DFT results

## tantalum vanadium selenide TaVSe₅ (#107)
PBEsol results
magnetic moment per atom: 0.03 Bohr magnetons per atom

## tetragonal ZrOS (P4/nmm), -2.4% biaxial strain in the (110) plane
GLLB-SC results
conduction-band effective mass: 0.40 m_e

## ruthenium iridium oxide RuIr₃O₈ (#148), (11-20)-plane biaxial strain: +3%
rSCAN results
remark: doubtful
DOS near EF (about ±0.4 eV): 0.617 states/eV per atom

## intermetallic CoAg (#65)
PET-OMat-S (machine-learned potential) results
remark: without LO-TO splitting
highest optical phonon frequency at Γ: 213 cm⁻¹

## WMoGe2Si2 (Cm)
SevenNet-l3i5 (machine-learned potential) results
bulk modulus B0: 203 GPa

## AuSbSSe (#160), external pressure of 3 GPa
PBEsol results
cell volume per atom: 25.9 A^3/atom

## intermetallic MgLi (#166)
PBEsol results
theoretical density: 1.242 g/cc
average nearest-neighbor distance ⟨dNN⟩: 3.084 Å
length of lattice vector a: 3.084 Å
c-axis length: 15.21 Å
average Li-site bond length (12 nearest neighbors): 3.091 Å

## anti-NiAs-type niobium(III) nitride
r²SCAN+SOC results
cell volume per atom: 10.7 A^3/atom
lab value: volume = 10.55 Å³/atom (diffraction)

## potassium tantalum niobium oxide K₂TaNbO₆ (#225)
LDA results
conduction-band effective mass: 0.37 m_e

## HfGeSi2O8 (P3m1)
r2SCAN results
cell volume per atom: 20.7 A^3/atom

## löllingite-type ruthenium diarsenide, under uniaxial strain of -0.75% in the [010] direction
SevenNet-l3i5 (machine-learned potential) results
energy relative to the unstrained structure: 0.484 meV per atom
σ (uniaxial, tension positive): -1.164 GPa

## potassium scandium cobalt oxide KScCo₂O₆ (#123), fixed KYCo₂O₆ cell
PBEsol results
magnetic moment per atom: 0.30 Bohr magnetons per atom

## NbCrCSi (#25)
MACE-MPA-0 (machine-learned potential) results
bulk modulus B0: 215 GPa

## vanadium niobium oxide VNbO₄ (#65)
LDA results
N(EF): 0.584 states/eV per atom
degree of spin polarisation around EF: 82.31 %
maximum site-projected spin moment: 1.165 Bohr magnetons

## hafnium zirconium selenide HfZrSe₄, two-dimensional crystal
PBE results
conduction band minimum below the vacuum level: 5.19 eV

## orthorhombic NiGe (Pnma)
PW91 results
DOS near EF (about ±0.4 eV): 0.313 states/eV per atom

## NbMoRuCo (Pmmm), -1.2% biaxial strain in the (001) plane
PBEsol results
DOS near EF (about ±0.2 eV): 1.054 states/eV per atom
mean Fermi speed: 4.384 10⁵ m/s
average in-plane stress (σxx + σyy)/2 (tensile > 0): -3.200 GPa

## dibismuth tetroxide (#136), external pressure of 2 GPa
LAK results
cell volume per atom: 15.6 A^3/atom
lab value: BiO2 (P21/m) at ambient pressure: volume = 23.80 Å³/atom (298 K, diffraction)

## hafnium zirconium titanium oxide HfZrTi₂O₈ (#21)
r2SCAN results
largest Zr–ligand distance in the first coordination shell: 2.166 Å

## intermetallic Ni₃Au₃Sn₂ (#6)
PBEsol results
cell volume per atom: 15.7 A^3/atom

## tungsten(IV) selenide, two-dimensional crystal
PBEsol results
average nearest-neighbor distance ⟨dNN⟩: 2.525 Å
thickness d from the bottommost to the topmost atom: 3.349 Å
length of lattice vector a: 3.273 Å
average Se-site bond length (3 nearest neighbors): 2.525 Å

## gamma-GaSe (R3m)
LDA results
cell volume per atom: 23.7 A^3/atom
lab value: GaSe (P63/mmc): volume = 24.24 Å³/atom (diffraction)

## B₂NAs (#187)
HSE06@PBE results
computed smallest valence-to-conduction band gap at the same k-point: 0.752 eV

## coesite (SiO2) (C2/c)
r2SCAN results
cell volume per atom: 11.5 A^3/atom
lab value: volume = 12.71 Å³/atom (diffraction)

## intermetallic Ta₂Ag (#164)
PBE results
remark: without LO-TO splitting
highest optical phonon frequency at Γ: 143 cm⁻¹

## chromium manganese oxide CrMnO₄ (#65), under uniaxial strain of -0.75% in the [100] direction
PBEsol results
largest O–ligand distance in the first coordination shell: 1.891 Å
average lateral strain: 0.128 %

## B₃NPAs (#8)
TPSS results
remark: doubtful: the gap is so narrow that the bands may be crossed or inverted
computed smallest valence-to-conduction band gap at the same k-point: 0.259 eV

## hafnium titanium silicide HfTiSi₂ (#31), (001)-plane biaxial strain: -2.25%
PBE results
length of lattice vector a: 3.632 Å
cell length b: 6.564 Å
c-axis length: 5.207 Å
theoretical density: 7.558 g/cc
average nearest-neighbor distance ⟨dNN⟩: 2.502 Å
shortest bond length from Ti to its first coordination sphere: 2.536 Å

## titanium zirconium sulfide TiZr₂S₆, two-dimensional crystal, +2.4% in-plane uniaxial strain perpendicular to the shortest lattice vector, other dimensions fixed
HSE03 results
computed smallest valence-to-conduction band gap at the same k-point: 1.332 eV

## Ti₃GeO₈ (#8), (100)-plane biaxial strain: -1.5%
PBEsol results
remark: doubtful
conduction-band effective mass: 0.88 m_e

## intermetallic InCu (#221)
PBE results
DOS near EF (about ±0.2 eV): 0.401 states/eV per atom
mean Fermi speed: 10.79 10⁵ m/s

## zinc-blende aluminum monophosphide (#216), [110], [001] shear strain component = +1.12%
PBE0 results
computed bandgap energy: 2.88 eV
lab value: unstrained AlP (zincblende, F-43m): band gap = 2.41 eV (300 K, indirect)